Within HSE06@PBE, the (100) surface of rutile-type SiO2 (12.6 Å film) is found to have a theoretical Eg (direct) of 6.679 eV. In the lab, bulk SiO2 (P42/mnm) shows an optical gap of 8.75 eV (single crystal, 290 K, optical absorption threshold).
Within r²SCAN, the (110) surface of CsRbFCl [P4mm] (6.3 Å film) (remark: doubtful: it includes the strain energy of another functional's geometry) is found to have a γ_surf of 0.11 J/m^2.
Within PBE, the (010) surface of monoclinic NbWCN [Cm] (8.7 Å film) is found to have a density of states N(E) averaged over approximately EF ± 0.2 eV of 0.517 states/eV per atom.
The (0001) surface of hexagonal close-packed Zn (16.2 Å film) was studied in PBEsol, where its theoretical band-gap energy equals 0.00 eV. Measurements on bulk Zn (P63/mmc) find a band gap of 0 eV (a metal, no gap).
monoclinic InGaScAlO6 [Cm] was studied in PBEsol (remark: doubtful), where its mh* (harmonic average over directions) equals 2.741 m0.
Within PBEsol, the (100) surface of orthorhombic TiNbO4 [Cmmm] (9.9 Å film) is found to have a workfunction of 4.79 eV.
A film, in (0001) orientation, of Cu (about 10 Å thick, with Co for the outermost Cu) was studied in LDA, where its theoretical band-gap energy equals 0.00 eV.
Within r2SCAN+rVV10, the neutral point defect V_Se in cubic MoOSe [P213] (24-atom cell, from the pure elements) (remark: doubtful: it includes the strain energy of another functional's geometry) is found to have an E_form of 1.67 eV.
The (100) surface of GeSiO4 [Pmn21] (8.3 Å film) was studied in revPBE+D3(BJ) (remark: doubtful: it includes the strain energy of another functional's geometry), where its γ_surf equals 2.52 J/m^2.
The (110) surface of tetragonal Hf2RuNi [P4/mmm] (9.1 Å film) was studied in PBE, where its density of states N(E) averaged over approximately EF ± 0.2 eV equals 0.828 states/eV per atom.
Within PBE, the neutral point defect V_As in cubic InGa3As4 [P-43m] (32-atom cell) is found to have an avg. 1NN radial relaxation around the defect (+ outward, − inward) of -0.230 Å and a maximum change in position of a host atom of 0.917 Å.
The (11-20) surface of rhombohedral HfSiC2 [R3m] (9.8 Å film) was studied in PBEsol, where its E_vac − E_CBM equals 2.99 eV.
Within PBEsol, hexagonal Ru3Cu [P-6m2] (remark: doubtful: it includes the strain energy of another functional's geometry) is found to have a formation energy of 0.14 eV per atom.
Within r²SCAN, the neutral point defect V_Ni in cubic Be4NiSi [F-43m] (24-atom cell) is found to have a density of states N(E) averaged over approximately EF ± 0.4 eV of 0.209 states/eV per atom.
Within r²SCAN, a sheet of Hf2Zr2S5Se3 is found to have an E_vac − E_CBM of 5.24 eV.
Within PET-OMat-S (machine-learned potential), the (110) surface of cubic Au [Im-3m] (9.2 Å film) is found to have a γ_surf of 0.78 J/m^2. As measured, Au (Fm-3m) has a mean surface energy of 1.35 J/m² (solid-vapor).
The neutral point defect V_Ca (6-fold site) in tetragonal Ca4PSbO [I4mm] (35-atom cell) was studied in PBEsol, where its avg. 1NN radial relaxation around the defect (+ outward, − inward) equals 0.528 Å and its maximum change in position of a host atom equals 0.528 Å.
A film, in (11-20) orientation, of In2PSb (about 8 Å thick (on the ordered crystal's own axes), with N for the outermost P) was studied in PBE, where its workfunction equals 4.25 eV.
Within PBE, the point defect Fe_Mo in trigonal WMoS3Se [P3m1] (1 in 4) is found to have a theoretical gap between the highest occupied and lowest unoccupied levels of 0.000 eV.
Within PBE, C substituting for N (site 3 of 4) in Ga3AlN4 [P3m1] (1 in 16) is found to have an energy of substitution of 4.12 eV.
Within PET-OMat-S+D3(BJ) (machine-learned potential), Al4SbAs3 [P-43m] is found to have a bulk modulus K of 67 GPa.
The (11-20) surface of K4ZnP2 [R-3m] (5.6 Å film) was studied in PBEsol, where its average nearest-neighbor distance ⟨dNN⟩ equals 2.721 Å, its geometric slab thickness excluding atomic radii equals 3.429 Å and its minimum nearest-neighbour distance equals 2.190 Å.
The (001) surface of C54-TiSi2 (10.6 Å film) was studied in PW91, where its workfunction equals 3.70 eV. Experimentally, TiSi2 (Fddd) has a work function of 4 eV (approximate mid-value of reported values).
Within PBEsol, a film, in (110) orientation, of Fe (about 11 Å thick, with Pd for the outermost Fe) (remark: doubtful) is found to have a density of states N(E) averaged over approximately EF ± 0.2 eV of 1.381 states/eV per atom, a spin polarization near EF of -10.83 % and a maximum spin magnetic moment on a single atom of 2.251 μ_B.
Within PBEsol, the (111) surface of SrBi3 [Pm-3m] (11.5 Å film) is found to have a γ_surf of 0.47 J/m^2.
The (001) surface of rutile VO2 [P42/mnm] (7.1 Å film) was studied in PBE+U, where its net spin moment equals 0.33 μB per atom.
monoclinic Ga4AsPSb2 [Pm] was studied in HSE06+D3(BJ)-ATM (remark: doubtful: it includes the strain energy of another functional's geometry), where its formation energy referenced to the Pmc21 phases of Ga2AsSb and Ga2PSb equals 2.706 meV per atom.
Within PBEsol, the (110) surface of chalcopyrite AgInSe2 (8.8 Å film) is found to have an E_vac − E_CBM of 4.41 eV.
The (010) surface of monoclinic MgSnO2 [P21/m] (5.3 Å film) was studied in r²SCAN, where its E_vac − E_CBM equals 2.95 eV.
The point defect Hf_Zr (site 2 of 2) in tetragonal Zr2GeSiO8 [I-4] (1 in 4) was studied in PBEsol (remark: doubtful: it includes the strain energy of another functional's geometry), where its energy of substitution equals -0.29 eV.
Within MACE-MPA-0 (machine-learned potential), the (10-10) surface of hexagonal HfRe2 [P63/mmc] (13.6 Å film) is found to have a γ_surf of 2.65 J/m^2.
Within PBEsol, hexagonal Hf2Zr2CN3 [P-6m2] is found to have a density of states N(E) averaged over approximately EF ± 0.4 eV of 0.266 states/eV per atom.